Calculated properties

| formula | space group | case | functional | remark | volume [Å^3/atom] | experiment |
|---|---|---|---|---|---|---|
| TiNi4Au | F-43m | at 7.5 GPa | EAM (force field) | - | 12.4 | - |
| PbAu₂Sb | P4/mmm, tetragonal | - | PBEsol | - | 23.7 | - |
| ZnCu₂W | P4/mmm, tetragonal | - | r2SCAN-L | - | 13.3 | - |
| In₄NPAs₂ | P3m1, trigonal | - | r²SCAN | - | 24.4 | - |
| W₄V₃ | R3̄, rhombohedral | - | r²SCAN | - | 14.7 | - |
| Mn₃Si (trimanganese silicide) | P6₃/mmc, hexagonal | magnetic ordering: UUD | r²SCAN | doubtful | 12.6 | Mn3Si (Fm-3m): volume = 11.71 Å³/atom (diffraction) |
| Pt₂SnSSe₅ | P3m1, trigonal | - | r2SCAN+D3(BJ) | - | 22.3 | - |
| Mg2YPO6 | R3 | - | r²SCAN | - | 10.2 | - |
| Zr3Ir2RhIn3 | P-62m | - | PBEsol | - | 18.4 | - |
| Mg9Te2SeC9 | P-62m | - | r²SCAN | - | 15.2 | - |
| MoHf₄N₃ | P6₃/mmc, hexagonal | - | mBEEF | - | 13.2 | - |
| V₃CrP₄ | Pm, monoclinic | ε_biax = -2% in the (001) plane | PET-MAD-S 1.6 (machine-learned potential) | - | 12.5 | - |
| Cd4PbTe5 | R-3m | at 1.5 GPa | MACE-MPA-0 (machine-learned potential) | - | 29.2 | - |
| C₁₄H₂₄Sn₂ | C2/m, monoclinic | - | r2SCAN+D3(BJ) | - | 10.6 | - |
| Zn₂MoTi₂Zr | Cmmm, orthorhombic | under uniaxial strain of -1.5% in the [001] direction | r2SCAN+SOC | - | 16.5 | - |
| SnMnScN | P6̄m2, hexagonal | - | MACE-MPA-0 (machine-learned potential) | - | 16.2 | - |